{"formula": "L12 Pt3Ag", "sg": "#221", "xc": "rev-vdW-DF2", "density of states within about 0.4 eV of the Fermi level [states/eV per atom]": 0.879}
{"formula": "ZnCuCr4Se8", "sg": "F-43m", "xc": "HSE06 hybrid DFT", "largest spin moment on one atom [μB]": 3.117, "experiment": "Cu0.5Zn0.5Cr2Se4 (alloy, Fd-3m): ordered moment = 2.49 μB (for Cr, low-temperature neutron diffraction)"}